PbGeC2 (P3m1); PBE; lattice parameter a: 3.501 Å; cell length c: 5.809 Å; mass density: 8.181 g cm⁻³; mean nearest-neighbor separation: 2.067 Å; average distance from Ge to its 4 nearest neighbors: 2.076 Å
ordered Si0.5Ge0.5 (R-3m), indium substitutional on silicon (InSi), 1/14 substitution; LDA; lattice parameter a: 3.914 Å; cell length c: 19.29 Å; ⟨d_NN⟩ (dopant site, 4-fold coordination): 2.531 Å; relative change in volume per atom: 1.874 %
hcp ruthenium metal; PBEsol; lattice parameter a: 2.688 Å; cell length c: 4.249 Å; mass density: 12.62 g cm⁻³; mean nearest-neighbor separation: 2.631 Å; shortest nearest-neighbor distance: 2.631 Å [lab value: a = 2.71, c = 4.28 Å (hcp, 298 K), density = 12.41 g/cm³ (hcp, 298 K, uncertain)]
Ag3In (P-6m2); PBE; lattice parameter a: 3.080 Å; cell length c: 9.487 Å
InAl2P3 (P3m1), cadmium substitutional on indium (CdIn), biaxially strained by -2.4% in the (0001) plane ({111} in cubic notation), substituted fraction 1/4; PBEsol; lattice parameter a: 3.866 Å; cell length c: 9.903 Å; ⟨d_NN⟩ (dopant site, 4-fold coordination): 2.483 Å; relative change in volume per atom: 0.487 %
A-gadolinium(III) oxide; LDA; lattice parameter a: 3.679 Å; cell length c: 5.751 Å; mass density: 8.929 g cm⁻³; mean nearest-neighbor separation: 2.281 Å; shortest nearest-neighbor distance: 2.213 Å [lab value: Gd2O3 (phase not stated): density = 7.41 g/cm³ (theoretical (fully dense))]
Sr2Zr2Ir4Ga (C2/m), hafnium substitutional on zirconium (HfZr), 16.7% Hf-doped; PBE; lattice parameter a: 10.99 Å; b: 4.055 Å; cell length c: 8.993 Å; ⟨d_NN⟩ (dopant site, 5-fold coordination): 2.775 Å; relative change in volume per atom: -0.132 %
Ir2ZnSi2 (P-3m1), germanium substitutional on silicon (GeSi), 16.7% Ge-doped; PBE; lattice parameter a: 4.081 Å; cell length c: 5.304 Å; ⟨d_NN⟩ (dopant site, 4-fold coordination): 2.534 Å; relative change in volume per atom: 0.419 %
In3Al3P2Sb4 (P3m1); PBE; lattice parameter a: 4.377 Å; cell length c: 21.59 Å
KNbS2 (P63/mmc); PBEsol; lattice parameter a: 3.418 Å; cell length c: 15.43 Å; mass density: 4.172 g cm⁻³; mean nearest-neighbor separation: 2.634 Å; shortest nearest-neighbor distance: 2.494 Å [lab value: a = 3.345, c = 16.22 Å (diffraction)]
ordered In0.5Ga0.5Se (P-3m1), germanium substitutional on gallium (GeGa), -1.2% (0001) epitaxial strain, dopant fraction 1/8; PBE+D3(BJ); lattice parameter a: 3.847 Å; cell length c: 16.60 Å; ⟨d_NN⟩ (dopant site, 4-fold coordination): 2.601 Å; relative change in volume per atom: -0.150 %
GeSSe (P3m1); PBE+D3(BJ); lattice parameter a: 3.509 Å; cell length c: 5.830 Å
Zr3CN2 (P-3m1); PBEsol; lattice parameter a: 3.251 Å; cell length c: 7.945 Å; mass density: 7.165 g cm⁻³; mean nearest-neighbor separation: 2.283 Å; shortest nearest-neighbor distance: 2.273 Å
ordered In0.25Ga0.5Al0.25Sb (P3m1); PBE; lattice parameter a: 4.462 Å; cell length c: 14.70 Å
Ga2AlNAs2 (I-4m2); PBEsol; lattice parameter a: 3.744 Å; cell length c: 15.76 Å; mass density: 4.966 g cm⁻³; mean nearest-neighbor separation: 2.247 Å; shortest nearest-neighbor distance: 2.097 Å
SrSi2 (P4132), Ge substituting for Si, 1 in 16; r2SCAN; lattice parameter a: 6.556 Å; ⟨d_NN⟩ (dopant site, 3-fold coordination): 2.460 Å; relative change in volume per atom: 0.576 %
B5N3As2 (R3m), tin substitutional on arsenic (SnAs) (site 2 of 2), 16.7% Sn-doped; PBEsol; lattice parameter a: 2.881 Å; cell length c: 37.12 Å; ⟨d_NN⟩ (dopant site, 4-fold coordination): 2.121 Å; relative change in volume per atom: 1.166 %
Sc2InN3 (P-3m1); r2SCAN; lattice parameter a: 3.232 Å; cell length c: 7.820 Å; mass density: 5.791 g cm⁻³; mean nearest-neighbor separation: 2.260 Å; shortest nearest-neighbor distance: 2.244 Å
SnPtSe4 (P2/m), arsenic substitutional on selenium (AsSe) (next to 1 Pt and 2 Sn), 1/16 substitution; rev-vdW-DF2; lattice parameter a: 5.294 Å; b: 3.862 Å; cell length c: 6.678 Å; ⟨d_NN⟩ (dopant site, 3-fold coordination): 2.662 Å; relative change in volume per atom: -2.457 %
zinc telluride (P63mc); PBEsol; lattice parameter a: 4.275 Å; cell length c: 14.02 Å
MgYAuPb (I-4m2), at a (001) biaxial strain of -1%; PBE; lattice parameter a: 5.061 Å; cell length c: 7.357 Å
fluorite-type strontium fluoride; PBEsol; lattice parameter a: 5.767 Å; mass density: 4.349 g cm⁻³; mean nearest-neighbor separation: 2.497 Å; average distance from Sr to its 8 nearest neighbors: 2.497 Å [lab value: a = 5.8 Å, density = 4.277 g/cm³ (cubic, single crystal, 300 K)]
MoSSe (P3m1), As substituting for S (site 4 of 4), 8.33% As; PBE+D3(BJ); lattice parameter a: 3.219 Å; cell length c: 24.64 Å; ⟨d_NN⟩ (dopant site, 3-fold coordination): 2.532 Å; relative change in volume per atom: -0.203 %
Os2P2NCl (Pc); LDA; lattice parameter a: 5.567 Å; b: 5.598 Å; cell length c: 5.592 Å; mass density: 9.978 g cm⁻³; mean nearest-neighbor separation: 2.091 Å; interaxial angle β in the conventional cell: 110.0 °